Calculated properties

PBE gives Cs2AgInCl6 double perovskite (Fm-3m) a cell volume per atom of 30.5 A^3/atom. When it is measured, the volume is 28.68 Å³/atom (213 K, diffraction).

LDA predicts that a nanosheet of NbWTe4 (uniaxial strain of +2% parallel to the shortest primitive vector) has a length of lattice vector a of 3.582 Å, a b of 6.054 Å, an average nearest-neighbor distance of 2.718 Å, a thickness between the outermost atoms of 3.802 Å, a shortest bond length from W to its first coordination sphere of 2.691 Å and a maximum first-shell bond length around tungsten of 2.735 Å.

PBEsol gives a two-dimensional structure of molybdenum(VI) sulfide (MoS$_{3}$) (remark: doubtful) an effective mass of electrons of 1.03 m0.

PBEsol predicts that WTa$_{4}$N$_{5}$ (P$\bar{6}$m2) (+2% uniaxial deformation along [0001]) has a DOS within ~0.2 eV of E$_{F}$ of 0.246 states/eV per atom, a strain energy of 8.608 meV atom⁻¹ and a uniaxial stress (tension positive) of 12.98 GPa.

PBE gives IrCoNi2Si4 (Pm) (+2.4% biaxial strain in the (001) plane) a calculated bandgap energy of 0.00 eV.

SevenNet-0 (machine-learned potential) predicts that SnGa$_{2}$Cd$_{3}$O$_{8}$ (Cm) (biaxially strained by +2.4% in the (001) plane) has a strain energy of 7.638 meV atom⁻¹ and an average of the two in-plane principal stresses (tension taken as positive) of 3.798 GPa.

PBE gives Sr2TiHfO6 (Amm2) (+1% biaxial strain in the (001) plane) a length of lattice vector a of 8.081 Å, a b of 5.823 Å, a unit-cell parameter c of 5.777 Å, a crystallographic density D$_{x}$ of 6.079 g/cm3, an average nearest-neighbor distance of 2.093 Å and a shortest bond length from Sr to its first coordination sphere of 2.667 Å.

PBEsol predicts that Ge$_{3}$TiO$_{8}$ (P2/m) (same cell size and shape as Ge$_{3}$HfO$_{8}$) has a direction-averaged hole mass m$_{h}$ (harmonic mean) of 1.505 m0.

vdW-DF-C09 gives chromium thiobromide (CrSBr) (Pmmn) a calculated bandgap energy of 0.16 eV. Measurements on it find a band gap of 1.5 eV (approximate).

r²SCAN0 predicts that SnMg$_{2}$GeO$_{6}$ (R3) has a calculated bandgap energy of 6.41 eV.

PBEsol+U predicts that CoCdF$_{4}$ (Cmmm) (+4.5% [001]/[100] shear strain) has a net spin moment of 0.50 Bohr magnetons per atom.

HSE06@PBE predicts that In$_{8}$Te$_{3}$Se$_{3}$S$_{2}$ (P3m1) (remark: doubtful: the k-points may have missed a band edge, or a crossing of bands) has a calculated bandgap energy of 0.53 eV.

HSEsol predicts that pyrite-type magnesium difluoride has a calculated lowest direct bandgap of 9.178 eV. Experimentally, MgF2 (P42/mnm) has a band gap of 12.4 eV (reflectance).

PET-MAD-S 1.6 (machine-learned potential) predicts that Ga$_{4}$Au$_{4}$Se$_{6}$TeS (Amm2) has a softest optical mode frequency at q = 0 (negative if unstable) of -34.07 cm⁻¹.

r²SCAN+rVV10 predicts that ReW$_{2}$O$_{9}$ (P$\bar{3}$m1) has a DOS within ~0.4 eV of E$_{F}$ of 0.144 states/eV per atom.

PBE predicts that Ga7AlP3As5 (Cm) has a ΔH$_{f}$ of -0.38 eV per atom.